DFT results

We ran PBEsol on triclinic Hf2TiNbO8 (space group P1) (remark: doubtful) and found that its density of states within about 0.4 eV of the Fermi level is 0.266 states/eV per atom and its spin polarisation near the Fermi level is 60.23 %.

We ran MEAM (force field) on cubic MgAl2 (space group Fd-3m) (+1.5% (001) biaxial strain) and found that its energy relative to the unstrained cell is 2.133 meV/atom and its mean in-plane stress, positive in tension is 1.179 GPa.

When tetragonal BaPd2CSe (space group P4mm) is calculated with PET-MAD-S 1.6 (machine-learned potential), the formation energy is -0.27 eV per atom.

When cubic Hf (space group Fm-3m) is calculated with PBEsol, the elastic constant C44 is 68.21 GPa, the Drude plasma energy (mean over directions) is 6.573 eV, the resistivity times mean free path, ρλ (mean over directions) is 5.932 10⁻¹⁶ Ω m², the Poisson's ratio (Hill average) is 0.306, the longitudinal speed of sound in a polycrystal is 3.549 km/s and the transverse speed of sound in a polycrystal is 1.875 km/s. Measurements on Hf (P63/mmc) find a longitudinal speed of sound of 3671 m/s. Measurements on Hf (hcp, P63/mmc) find a Poisson's ratio of 0.289 and a transverse speed of sound of 2000 m/s.

We ran PBE on cubic Ni6MnS8 (space group Fm-3m) and found that its density of states within about 0.4 eV of the Fermi level is 0.691 states/eV per atom, its spin polarisation near the Fermi level is -5.17 % and its largest spin moment on one atom is 2.567 μB.

We ran PBEsol on MgZnSn4O10 (space group Amm2) and found that its electron effective mass is 0.24 electron masses.

When LiNbO3-type MnSnO3 (+1% (0001) biaxial strain) is calculated with PBEsol, the strain normal to the (0001) plane is -1.109 %.

When cubic Fe5Co3 (space group Im-3m) is calculated with WC, the density of states within about 0.2 eV of the Fermi level is 0.514 states/eV per atom, the spin polarisation near the Fermi level is -30.73 % and the largest spin moment on one atom is 2.638 μB.

We ran PBEsol on cubic KYSn2O6 (space group Fm-3m) and found that its bulk modulus is 168 GPa.

When trigonal CdF2 (space group P3_121) is calculated with GW (G0W0@PBE), the theoretical smallest direct gap is 4.343 eV. In experiments on CdF2 (Fm-3m), the smallest direct gap is 8.7 eV.

We ran r2SCAN on SrMgOsO4 (space group I4mm) and found that its theoretical band gap is 0.00 eV.

We ran PBEsol on Ca3ZnSe4 (space group Pm-3m) and found that its shear modulus (Hill average) is 32.26 GPa, its Young's modulus (Hill average) is 80.96 GPa, its elastic constant C11 is 118.5 GPa, its elastic constant C12 is 23.23 GPa, its elastic constant C44 is 24.75 GPa and its Poisson's ratio (Hill average) is 0.255.

We ran r2SCAN+rVV10 on NbMo2C3 (space group P-62m) (at 10 GPa) and found that its density of states within about 0.2 eV of the Fermi level is 0.341 states/eV per atom.

When tetragonal Be2Ta3 (space group P4/mbm) is calculated with LDA, the density of states within about 0.2 eV of the Fermi level is 0.779 states/eV per atom.

We ran LDA on Ga2AlAs3 (space group P3m1) and found that its density is 4.867 g/cm³, its mean distance to the nearest neighbour is 2.433 Å, its lattice constant a is 3.978 Å, its lattice constant c is 9.740 Å and its mean distance from the As site to its 4 nearest neighbours is 2.436 Å.

When monoclinic Li2CO3 (-1.5% (100) biaxial strain) is calculated with PBE+D4, the energy relative to the unstrained cell is 1.438 meV/atom and the mean in-plane stress, positive in tension is -1.548 GPa.

When ScAl5N6 (space group C2/m) (-2% uniaxial strain along [010]) is calculated with PBEsol, the hole mass (harmonic mean over directions) is 0.604 m_e, the energy relative to the unstrained cell is 5.673 meV/atom and the uniaxial stress, positive in tension is -10.36 GPa.

We ran PBEsol on rhombohedral ordered Mg0.4Zn0.6O (space group R3m) and found that its volume is 11.9 Å³ per atom.

When orthorhombic ordered Cd0.25Zn0.75Te (space group Amm2) is calculated with PBEsol, the electron effective mass is 0.08 electron masses.

When monoclinic Ge4WZrO8 (space group P2/m) is calculated with PBE (remark: doubtful), the density of states within about 0.4 eV of the Fermi level is 0.240 states/eV per atom.

We ran optB88-vdW on Al2NCl (space group P3m1) (on the lattice of Ga2NCl) (remark: doubtful) and found that its density of states within about 0.4 eV of the Fermi level is 0.103 states/eV per atom.

When Co4Ni3Cu (space group Pmmm) (at 2 GPa) is calculated with PBE, the volume is 10.9 Å³ per atom.

We ran PBE+U on trigonal AgZnFeF6 (space group P321) and found that its magnetic moment is 0.18 μB per atom.

When diamond-structure Pb is calculated with LAK, the density of states within about 0.2 eV of the Fermi level is 0.309 states/eV per atom and the mean Fermi velocity is 7.538 10⁵ m/s.